| crystal | space group | system | experiment | functional | remark | result |
|---|---|---|---|---|---|---|
| Ga7InPSb7 | Cm, no. 8 | neutral Sb vacancy (V(Sb)) (site 3 of 7), 32-atom cell, from the pure elements | - | r²SCAN | - | defect formation energy 3.0 eV |
| SeSr6Te5 | C2/m, no. 12 | - | - | r2SCAN+SOC | - | theoretical band gap 1.9 eV |
| C4MoTi6V | R3m, no. 160 | neutral Ti vacancy (Vac(Ti)) (site 1 of 2), 24-atom cell | - | r²SCAN | - | density of states within about 0.4 eV of the Fermi level 0.603 states/eV per atom |
| Sn2V | I4/mcm, no. 140 | (100) facet, 10.0 Å film | - | HSE12s | - | theoretical band gap 0.0 eV |
| NdP | Fm-3m | La substituting for Nd, 1 in 16 | - | GGA-PBEsol | doubtful | net spin moment of the cell 44.78 μB; largest spin moment on one atom 3.001 μB |
| B2F2O3Sn | P31m, no. 157 | 2D slab, 3 layers | bulk B2F2O3Sn (P31m): band gap 5.1 eV (powder, UV-vis reflectance) | optB88-vdW | - | theoretical band gap 0.0 eV |
| O7Pt2Tl2 | Fd-3m, no. 227 | In at the Tl position (In(Tl)), 1 in 8 | - | GGA-PBEsol | - | substitution energy -2.1 eV |
| InNbO3 | - | neutral Nb vacancy (V(Nb)) in a sheet, 30-atom cell | - | HISS | doubtful | electron affinity 4.1 eV |
| Ge6Os7Yb4 | Im-3m, no. 229 | La at the Yb position (La(Yb)), 1 in 8 | - | r²SCAN | doubtful | density of states within about 0.4 eV of the Fermi level 1.631 states/eV per atom |
| CrFI3Tl2 | Immm, no. 71 | - | - | HISS | - | net moment 0.6 μB per atom |
| CdO3V | Pnma, no. 62 | (100) facet, 7.1 Å film | - | r2SCAN+D3(BJ) | - | ionization potential 3.9 eV |
| Al3Ir2NiY3 | P31m, no. 157 | neutral Ir vacancy (V(Ir)), 27-atom cell, from the pure elements | - | PET-OMAD-S (machine-learned potential) | - | defect formation energy 1.8 eV |
| CoGeTi | P63mc, no. 186 | - | - | PET-OMat-S (machine-learned potential) | - | bulk modulus 142 GPa |
| BCuS2 | I-42d, no. 122 | Se at the S position (Se(S)), 1 in 16 | - | r²SCAN | - | lattice constant a 5.008 Å; lattice constant c 9.075 Å; mean distance from the doped site to its 2 nearest neighbours 2.068 Å; change in volume per atom 1.181 % |
| AgBa3Sr | Pm-3m, no. 221 | - | - | GGA-PBEsol | - | density of states within about 0.4 eV of the Fermi level 1.224 states/eV per atom; shear modulus (Hill average) 8.01 GPa; Young's modulus (Hill average) 20.32 GPa; elastic constant C11 28.11 GPa; elastic constant C12 7.86 GPa; elastic constant C44 6.85 GPa |
| TiSiSb | - | (100) film, about 9 Å thick (on the ordered crystal's own axes), with V for the outermost Ti | - | r²SCAN | doubtful | work function 4.6 eV |
| Hf5MnRh4 | P4/mmm, no. 123 | (110) facet, 9.0 Å film | - | HSE06 | - | net moment 0.3 μB per atom |
| CuInMgPt | F-43m, no. 216 | (110) facet, 4.5 Å film | - | r²SCAN | - | density of states within about 0.2 eV of the Fermi level 0.500 states/eV per atom |
| CaNi4Ga8 | C2/m | Pt substituting for Ni, 1 in 8 | - | GGA-PBEsol | - | density of states within about 0.4 eV of the Fermi level 0.361 states/eV per atom |
| Cr2NbSe6 | C2/m, no. 12 | - | - | LDA | - | density of states within about 0.4 eV of the Fermi level 0.507 states/eV per atom; spin polarisation near the Fermi level 42.45 %; largest spin moment on one atom 2.750 μB |
| AsIn6N2PSb2 | Cm, no. 8 | - | - | r²SCAN | - | theoretical band gap 0.0 eV |
| Ta8W | I4/mmm, no. 139 | - | - | r²SCAN | - | density of states within about 0.4 eV of the Fermi level 1.161 states/eV per atom |
| HgO4Zn3 | Pmn21, no. 31 | Bi at the Hg position (Bi(Hg)), 1 in 4 | - | r²SCAN | - | lattice constant a 6.713 Å; lattice constant b 5.801 Å; lattice constant c 5.442 Å; mean distance from the doped site to its 4 nearest neighbours 2.273 Å; change in volume per atom 1.518 % |
| ZrTiN2 | P-3m1 | (10-10) surface, 9.0 Å film | - | LDA | - | work function 4.0 eV |